SevenNet-0 (machine-learned potential) gives RbKO (F-43m) a lowest q = 0 optical phonon frequency ν_opt (minus sign if imaginary) of 118.5 cm⁻¹.

vdW-DF3-opt1 predicts that Ba2Al2Se5 (P-3m1) has a cell volume per atom of 30.1 A^3/atom.

GGA-PBEsol predicts that TlPbTeCl (R3m) has a ΘD (elastic) of 125.1 K.

RPA@r2SCAN gives ScAlB2N4 (Pm) a ΔEf of -1.06 eV per atom.

GGA-PBEsol predicts that In6AlAs7 (R3m) (remark: without LO-TO splitting) has an ω_max(Γ) of 350 cm⁻¹.

HSE gives MgRuPdIn (F-43m) a mean density of states in a window of roughly ±0.2 eV centred on EF of 0.310 states/eV per atom and a mean carrier speed at the Fermi energy of 7.622 10⁵ m/s.

DFT-LDA gives In5N4As (Imm2) (remark: doubtful: it includes the strain energy of another functional's geometry) a ΔEf of -0.21 eV per atom.

WC predicts that Te (P3121) (-1% uniaxial strain along [0001]) has a calculated energy gap of 0.53 eV. When unstrained Te (P3121) is measured, the band gap is 0.33 eV.

TASK predicts that CuAgGa4As2S4 (C222) has a calculated energy gap of 0.91 eV.

PBEsol+DMFT gives FeNi4 (Immm) (+1.5% biaxial strain in the (100) plane) a maximum PM-phase persistent d-shell moment of 2.433 Bohr magnetons and a largest instantaneous d-shell magnetic moment of 2.706 Bohr magnetons.

GGA-PBEsol predicts that In2Al3Sb5 (R-3m) has a cell volume per atom of 24.9 A^3/atom.

WC predicts that WMn2Pt (P4/mmm) has a mean density of states in a window of roughly ±0.2 eV centred on EF of 0.764 states/eV per atom, a mean carrier speed at the Fermi energy of 3.840 10⁵ m/s, a spin polarization near the Fermi level of -33.38 % and a largest single-site spin moment (m_max) of 1.102 Bohr magnetons.

TPSS gives NaH (R3m) a cell volume per atom of 14.0 A^3/atom. Experimentally, NaH (Fm-3m) has a volume of 14.53 Å³/atom (diffraction).

GGA-PBEsol predicts that YHfAu4 (P4/mmm) has a lowest q = 0 optical phonon frequency ν_opt (minus sign if imaginary) of 62.60 cm⁻¹, a basal-plane ρe-ph at 300 K of 12.69 μΩ·cm, a phonon-limited resistivity along the c axis at 300 K of 40.43 μΩ·cm, a dimensionless electron–phonon coupling λel-ph of 0.207 and an electronic mean free path at T = 300 K of 14.59 nm.

GLLB-SC predicts that BaAlGaSe4 (Ama2) (-1.5% uniaxial strain along [001]) has a calculated energy gap of 4.15 eV.

v2-sregTM predicts that HgZn2Sn2Te5 (Imm2) (remark: doubtful) has a mean density of states in a window of roughly ±0.2 eV centred on EF of 0.267 states/eV per atom.

HSE06+D3(BJ) gives SbSBr (P3m1) a calculated smallest direct gap of 1.897 eV. Measurements on SbSBr (Pnma) find a band gap of 2.2 eV.

LAK predicts that Sn2Ge2RuP4 (P1) has a harmonic mean of the directional hole effective masses of 1.228 m₀.

DFT-LDA gives In5Al2As4P3 (R3m) a cell volume per atom of 24.9 A^3/atom.

DD-PBE0 gives AlGaTe2 (Cm) a calculated energy gap of 1.98 eV.

PET-OMAD-S (machine-learned potential) gives CaWO4 (I41/a) (remark: without LO-TO splitting) an ω_max(Γ) of 898 cm⁻¹. Experimentally, it has a highest zone-centre phonon of 912 cm⁻¹ (scheelite, quoted from earlier observation).

r²SCAN gives Ca2SeF2 (I4/mmm) (remark: without LO-TO splitting) an ω_max(Γ) of 368 cm⁻¹.

r2SCAN+rVV10 gives B7N2P4As (R3m) a harmonic mean of the directional hole effective masses of 0.319 m₀.

HSE predicts that Ti4AuZn (P4/mmm) (on the lattice of Ti4NiZn) has a calculated energy gap of 0.00 eV.

r²SCAN predicts that SrAuAs (P-6m2) (remark: without LO-TO splitting) has an ω_max(Γ) of 156 cm⁻¹.

r²SCAN gives CaYSeS (R3m) (+1.2% shear strain between [0001] and [1-100]) a mean density of states in a window of roughly ±0.2 eV centred on EF of 0.349 states/eV per atom, a mean carrier speed at the Fermi energy of 6.260 10⁵ m/s, an energy relative to the unstrained structure of 0.648 meV per atom and a shear stress of 0.745 GPa.

GGA-PBEsol gives BaHgSe2 (Amm2) a polycrystalline transverse sound velocity of 1.542 km s⁻¹ and a ΘD (elastic) of 164.6 K.

PET-OMat-S (machine-learned potential) predicts that MgSmZn (P-62m) has a GH of 15.14 GPa, a modulus of elasticity (Hill average) of 41.13 GPa, a C11 of 67.50 GPa, a C12 of 32.90 GPa, a C13 of 46.20 GPa and a C33 of 51.55 GPa.

r²SCAN gives LaSc2Ni (P4/mmm) a lattice parameter a of 3.257 Å, a c of 8.609 Å, a density of 5.228 g/cm³ and an avg. NN distance rNN of 2.868 Å.

PET-MAD-S 1.6 (machine-learned potential) predicts that CsK3GaI5 (P1) has a ΔEf of -1.54 eV per atom.

GGA-PBEsol gives Ca3Cd2Cu2As4 (P-3m1) (-2.25% biaxial strain in the (11-20) plane, other dimensions held) (remark: doubtful: the gap is so narrow that the bands may be crossed or inverted) a calculated smallest direct gap of 0.355 eV.

MACE-MPA-0 (machine-learned potential) gives LaAuCuGa (R3m) a cell volume per atom of 21.6 A^3/atom.